compound; space group; case; theory; remark; result; experiment
CrIBr2; C2; spins alternating (100) planes; rVV10; -; volume 29.9 Å³ per atom; -
Fe3CoN4; P-43m; -; PBEsol; -; volume 9.2 Å³ per atom; -
Mg₂Ga₂O₂Se₃; P3̄m1, #164; -; rev-vdW-DF2; -; volume 18.7 Å³ per atom; -
TiMo₅NiPt; Pmm2, #25; in the TiTa₅NiPt lattice; r²SCAN+rVV10; -; DOS within ~0.2 eV of EF 1.193 states/eV per atom; -
Fe₃Pd₄; R3, #146; -; PBEsol; -; heat of formation 0.00 eV per atom; -
MgAl₂O₄ (magnesium aluminium oxide); Cmcm, #63; +3.6% (001) biaxial strain; r2SCAN; doubtful; energy relative to the unstrained structure 30.08 meV atom⁻¹; -
Na₂PbSiSe₄; I4̄2m, #121; -; r2SCAN; -; "optical absorption threshold at 10 per micron 1.965 eV; refractive index at 589 nm 3.447; refractive index at 193 nm 1.586; optical extinction coefficient at a wavelength of 193 nm 1.168"; -
Ti₄GaAlN₂; P6̄m2, #187; -; RPA@PBEsol; doubtful: it includes the strain energy of another functional's geometry; heat of formation -1.19 eV per atom; -
MgSc₂ZrO₆; R3, #146; -; SCAN; -; electron effective mass 2.06 m₀; -
Cu₈GaGe₂; Immm, #71; -; PBEsol; -; "DOS within ~0.4 eV of EF 0.273 states/eV per atom; VRH shear modulus G 40.44 GPa; isotropic Young's modulus in the Voigt–Reuss–Hill (VRH) scheme 110.3 GPa; VRH Poisson's ratio 0.364; polycrystalline longitudinal elastic wave velocity vl 4.685 km/s; polycrystalline shear wave velocity 2.167 km/s"; -
V₂Co₃Ni; C2, #5; -; r2SCAN; doubtful; "DOS within ~0.2 eV of EF 0.936 states/eV per atom; spin polarization near EF -25.18 %; max. atomic spin moment ms 1.527 μ_B"; -
Ta; Im-3m; +1.12% shear strain between [001] and [110]; PBEsol; -; "DOS within ~0.2 eV of EF 1.335 states/eV per atom; avg. Fermi velocity vF 6.046 10⁵ m/s; energy relative to the unstrained structure 0.603 meV atom⁻¹; shear stress τ 0.891 GPa"; -
Sc₅RuPd₄; P4/mmm, #123; -; r2SCAN; -; incompressibility 127 GPa; -
ZnH₁₂TeO₉; R3, #146; at p = 3 GPa; PBEsol; -; volume 8.1 Å³ per atom; -
NbCo₂Ag; Pm3̄m, #221; -; r2SCAN; -; "reflectivity at 589 nm 61.27 %; optical extinction coefficient at a wavelength of 589 nm 4.028; refractive index at 193 nm 1.202"; -
Ba₂IrCuO₆; I4/m, #87; +3% (100) biaxial strain; PBEsol; doubtful: a missing or small moment may come from starting with too little spin, or none; total magnetic moment per atom 0.00 μB per atom; -
CuGeSiP3; Cm; -2.25% biaxial strain in the (100) plane; r2SCAN; -; volume 17.9 Å³ per atom; -
CdTiP₂O₈; C2/m, #12; -; MACE-MPA-0 (machine-learned potential); -; volume 13.0 Å³ per atom; -
Sc₄AsSb₂Bi; P2/m, #10; -; r2SCAN; -; DOS within ~0.2 eV of EF 0.145 states/eV per atom; -
UNiCu₄; F4̄3m, #216; -; HSE06; doubtful; directional harmonic mean hole mass ⟨1/mh*⟩⁻¹ 2.479 m₀; -
Ba3Y4O9; R3; -2% biaxial strain in the (10-10) plane; PBEsol; -; "cell length c 24.77 Å; mass density 5.813 g/cc; nearest-neighbor distance averaged over all atoms 2.271 Å; shortest O nearest-neighbour distance 2.170 Å; d_max from O to its first coordination shell 2.408 Å; relative change in the (101̄0) interplanar spacing 1.633 %"; unstrained Ba3Y4O9 (R3): a = 6.11, c = 25.187 Å (293 K, X-ray and neutron powder diffraction)
vacancy-ordered double perovskite Rb₂SeBr₆; Fm3̄m, #225; ε = +2.4% along [111], all other strain components zero; r2SCAN; doubtful; electron effective mass 0.41 m₀; -
Co₂PtNi; P4/mmm, #123; -0.8% (001) biaxial strain; PBEsol+DMFT; -; "max. long-lived d moment (PM state) 1.180 μ_B; maximum short-time (τ = 0) d-shell moment 1.741 μ_B; quasiparticle mass enhancement 2.870"; -
C₄H₅BrClN₃; P1̄, #2; -; r²SCAN+D3(BJ); -; "a 5.834 Å; b-axis length 7.179 Å; cell length c 8.347 Å; mass density 2.114 g/cc; nearest-neighbor distance averaged over all atoms 1.239 Å; shortest Br nearest-neighbour distance 1.881 Å"; -
HfTiPd2Ge4; P4mm; -; r2SCAN; -; calculated band gap Eg 0.00 eV; -
UAl3; Pm-3m; +2.25% uniaxial strain along [001], other dimensions held; PBEsol; not the ground state; total magnetic moment per atom 0.57 μB per atom; -
LT-TiPtGe; -; -; TASK; -; directional harmonic mean hole mass ⟨1/mh*⟩⁻¹ 0.560 m₀; -
PbSnCdTe₃; Imm2, #44; -; r2SCAN; -; heat of formation -0.38 eV per atom; -
Pb₂FeTaO₆ (lead ferrotantalate); P4/mmm, #123; -; PBEsol; not the ground state; total magnetic moment per atom 0.38 μB per atom; -
tetragonal tungstia; P4/ncc, #130; +1.2% strain applied along the [100] axis; HSE06; -; calculated lowest direct band-gap energy E_dir 1.693 eV; unstrained WO3 (P21/c): smallest direct gap 3.5 eV (direct optical gap, photoelectrochemical)
Sn₅ZnSe₅Te; Pmm2, #25; -; PBEsol; -; calculated band gap Eg 0.00 eV; -
hexagonal close-packed argon; -; -; HSE06+D3; -; volume 42.9 Å³ per atom; -